Computed values

| Crystal | Space group | Case | Functional | Remark | Theoretical energy band gap [eV] | experimental value |
|---|---|---|---|---|---|---|
| YScAlN3 | P3m1 | +1.5% biaxial strain in the (0001) plane | WC | - | 0.29 | - |
| orthorhombic Ta₃WO₈ | Pmmm, #47 | +0.8% uniaxial strain along [100] | DFT-PBE | - | 0.00 | - |
| hexagonal MoNbN₂ | P6₃/mmc, #194 | +3% biaxial strain in the (0001) plane, other dimensions held | RPBE | - | 0.00 | - |
| MgHgSe2 | P-4m2 | on the lattice of CdHgSe2 | DFT (LDA) | - | 0.23 | - |
| monoclinic PdPt₃Ge₄ | Pm, #6 | +2% uniaxial strain along [010] | DFT-PBE | - | 0.00 | - |
| monoclinic Cd₄SSeTe₂ | Pm, #6 | -3% biaxial strain in the (001) plane | PW91 | doubtful: the gap is so narrow that the bands may be crossed or inverted | 0.09 | - |
| monoclinic TaFeO₄ | P2/c, #13 | - | DFT (r2SCAN) | - | 1.37 | - |
| trigonal Ca₃P₂ | P-3m1, #164 | +2% uniaxial strain along [11-20], other dimensions held | GW (G0W0@PBE) | - | 1.89 | - |
| NaInS2 | R-3m | +2.4% biaxial strain in the (0001) plane | hybrid DFT (HSE06) | - | 2.68 | unstrained NaInS2 (R-3m): band gap = 2.3 eV |
| paraelectric TaLiO₃ | - | - | HSE06@PBE | - | 5.17 | TaLiO3 (R3c): band gap = 4.53 eV (powder, diffuse reflectance) |
| GeBi₂Te₄ | - | 2D sheet, +1% uniaxial strain in its plane, at right angles to a shortest lattice vector | DFT-PBEsol | - | 0.22 | - |
| cubic Pb₃Y | Pm-3m, #221 | - | DFT-PBE | - | 0.00 | band gap = 0 eV (L1_2, a metal, no gap) |
| β-Si₃N₄ | P6₃/m, #176 | started as P63 | PBE0@PBE | - | 6.49 | Si3N4 (amorphous): band gap = 5.0 eV (stoichiometric) |
| MgO | - | -1.6% uniaxial strain along [111] | DFT-PBE | - | 5.10 | unstrained MgO (Fm-3m): band gap = 7.67 eV (ground-state structure, not zinc-blende; at Γ) |
| zinc-blende InP | F-43m | +1% biaxial strain in the (001) plane | hybrid DFT (HSE06) | - | 1.21 | unstrained InP (F-43m): band gap = 1.35 eV (300 K) |
| tetragonal ordered PbS₀.₅Se₀.₅ | P4/mmm, #123 | - | DFT-PBE | - | 0.36 | PbS0.5Se0.5 (alloy, Fm-3m): band gap = 0.33 eV (300 K) |